Computed values

| crystal | symmetry | case | method | remark | result | lab value |
|---|---|---|---|---|---|---|
| zinc-blende AlSb | - | - | optB88-vdW | - | mean atomic volume 30.6 A^3/atom | volume 28.86 Å³/atom (diffraction) |
| MgGeO3 ilmenite | - | uniaxial strain ε = +1.5% along [11-20] | LDA | - | electron effective mass 0.35 mₑ | - |
| zinc-blende SiGe | - | - | SCAN | - | mean atomic volume 21.3 A^3/atom | - |
| Ca3Zn2CdS3Se3 | P31m | - | r2SCAN | - | heat of formation -1.45 eV per atom | - |
| IrCuAl4 | Cmmm | - | PBE | - | mean atomic volume 16.9 A^3/atom | - |
| zinc-blende GaSb | F-43m | - | PBEsol | - | mean atomic volume 28.6 A^3/atom | - |
| Ba2TiVO6 | P4/mmm | - | SevenNet-l3i5 (machine-learned potential) | - | lowest optical-branch frequency at the BZ center (negative for an imaginary mode) -238.8 cm⁻¹ | - |
| Sn2HgSeTe2 | P-3m1 | - | PBE | - | electronic density of states near the Fermi level (within about 0.2 eV) 0.372 states/eV per atom | - |
| Ga2AlN3 | Immm | uniaxial [100] strain of -3%, laterally clamped | HSE06@PBE | - | calculated E_gap 2.55 eV | Ga2AlN3 (alloy, P63mc): band gap 4.09 eV (film, photoluminescence peak) |
| Li5Mg7Fe4 | R3m | - | PBE | - | largest on-site spin moment 2.630 μB | - |
| La4AgCrO8 | Cmmm | - | r2SCAN | - | net spin moment 0.00 μ_B/atom | - |
| D022 NbPd3 | I4/mmm | +2.4% biaxial strain in the (100) plane, other dimensions held | r2SCAN | - | electronic density of states near the Fermi level (within about 0.2 eV) 0.479 states/eV per atom; average Fermi velocity 4.572 10⁵ m/s; E_strained − E_unstrained 23.68 meV per atom; mean biaxial stress (tension positive) 9.811 GPa | - |
| GaTe | - | 2D sheet | PBE0@PBE | - | calculated E_gap 2.81 eV | - |
| MgLa2O4 | I4/mmm | uniaxial strain ε = +1.6% along [110] | PBE | - | E_strained − E_unstrained 1.784 meV per atom; uniaxial stress σ (positive in tension) 2.610 GPa | - |
| Pb2InNbO6 | Amm2 | - | PBE | - | mean atomic volume 15.3 A^3/atom | - |
| PtTi3GeSi3 | Pm | - | PET-OMat-S (machine-learned potential) | - | heat of formation -0.47 eV per atom | - |
| GaInN2 | R-3m | biaxially strained by -1.2% in the (0001) plane | PBEsol | - | mean atomic volume 10.8 A^3/atom | - |
| hcp Li | - | uniaxial strain ε = +2% along [11-20] | AM05 | - | electronic density of states near the Fermi level (within about 0.2 eV) 0.493 states/eV per atom; average Fermi velocity 7.613 10⁵ m/s | - |
| Al4P3As | Amm2 | - | PET-OMAD-S (machine-learned potential) | - | Debye temperature ΘD from the average sound velocity 462.8 K | - |
| InAlN2 | P3m1 | uniaxial strain ε = -1.5% along [0001] | PET-OMat-S (machine-learned potential) | - | E_strained − E_unstrained 2.293 meV per atom; uniaxial stress σ (positive in tension) -3.618 GPa | - |
| AgSbOS | P3m1 | - | r2SCAN | - | hole effective mass (harmonic mean over directions) 0.807 mₑ | - |
| AlB3N4 | P3m1 | biaxially strained by +2% in the (11-20) plane | r²SCAN+D4 | - | hole effective mass (harmonic mean over directions) 0.913 mₑ | - |
| LiRuIn2 | Fm-3m | - | PBE | - | electronic density of states near the Fermi level (within about 0.2 eV) 0.508 states/eV per atom; average Fermi velocity 6.328 10⁵ m/s | - |
| Nb4TaN5 | I4/mmm | - | PBEsol | doubtful: it includes the strain energy of another functional's geometry | heat of formation -1.37 eV per atom | - |